DFT results

r2SCAN+rVV10 gives the (10-1) surface of La2Ni7Al3 in P2/m (no spin) an E_surf of 1.70 J/m². RPBE gives the (110) surface of chalcopyrite CuInSe2 in I-42d (remark: on (110), O next to In, H to Se) an Ea(H₂O(g) dissociative adsorption, RPBE) of 0.59 eV, a RPBE energy barrier for H₂O dissociation from the molecularly adsorbed state of 1.04 eV, a transition-state energy ETS for dissociative adsorption of H₂O with the RPBE functional of 0.59 eV and a RPBE dissociative adsorption energy of H₂O (adjacent fragments) of 0.33 eV. r2SCAN gives Nd₅SiTe₅ in No. 12 a shear modulus of elasticity of 30 GPa and an E-modulus of 75 GPa. r2SCAN predicts that the Mo₁₅S₁₉ (101̄2) surface in No. 176 has an E_surf of 0.43 J/m². HSE06+D3 gives HgCdSeS in No. 160 a formation energy from the elements of -0.49 eV per atom. HSE06 gives ordered Ba₀.₂Sr₀.₈O in No. 12 a calculated direct gap Eg^dir of 4.43 eV and a bandgap calculated with spin–orbit coupling (SOC) of 4.34 eV. r2SCAN+rVV10 gives AgCuGa₂Te₂Se₂ in No. 5 a density of 5.86 g/cm³, an energy above the convex hull of competing phases of 34 meV/atom and an E_coh of 3.37 eV per atom. r2SCAN gives SrCu₂Sb₂ in No. 139 a magnetic moment per atom of 0.00 μ_B/atom. r2SCAN predicts that Hf3ZrN in Pmn21 has a compression modulus of 138 GPa. r2SCAN predicts that the Ni₂Si₃ (0001) surface in No. 194 (remark: on (0001), O next to Si, H to Ni and Si) has an activation barrier Ea for H₂O(ads) dissociation calculated with the r2SCAN functional of 0.32 eV and an ETS(H₂O dissociation, r²SCAN) of -0.041 eV. r2SCAN+rVV10 gives Tl₂GeTeO₆ in No. 146 a formation energy from the elements of -1.33 eV per atom. HSEsol gives BaTeO₃ in No. 11 a calculated direct gap Eg^dir of 3.75 eV, a density of 5.77 g/cm³ and an energy above the convex hull of competing phases of -20 meV/atom. As measured, BaTeO3 (P21/m) has a smallest direct gap of 3.8 eV (powder, diffuse reflectance). HSE06+D3 predicts that KCdCl₃ in No. 62 has a calculated band-gap energy of 5.11 eV. r2SCAN gives the (01-15) surface of SmGeO in R-3m (remark: 4f levels left out) an E_vac − E_VBM of 3.99 eV. r2SCAN+rVV10 gives RuGa₁₅Ge₄Sb₈Te₄ in No. 8 a calculated band-gap energy of 0.00 eV. r2SCAN gives Y₈Ir₈Si₄B in No. 2 (NM calculation) a cell volume per atom of 19.8 Å³/atom. r2SCAN+rVV10 gives the Ca₄Ti₄O₁₁ (11̄1) surface in No. 1 an E_surf of 1.31 J/m². r2SCANh gives Ca₈Ta₁₁VO₃₈ in No. 3 (NM calculation) a formation energy from the elements of -3.16 eV per atom. r2SCAN+rVV10 predicts that CaRe₂O₈ in No. 164 has a magnetic moment per atom of 0.00 μ_B/atom. PBEsol gives the Zr₄PdCd (001) surface in No. 123 an E_surf of 1.37 J/m². HSE06 predicts that tetragonal scheelite BiVO₄ has a formation energy from the elements of -1.95 eV per atom. r2SCAN+D4 predicts that Y₃ZnC₃ in No. 51 has a cell volume per atom of 17.7 Å³/atom. r2SCAN gives Zr₄Co₂In₅ in No. 10 a density of 7.86 g/cm³, an energy above the convex hull of competing phases of -8 meV/atom, an E_coh of 4.42 eV per atom and a N(EF) of 0.34 per eV per atom. r2SCAN gives TaV₅C₄ in No. 12 a compression modulus of 244 GPa.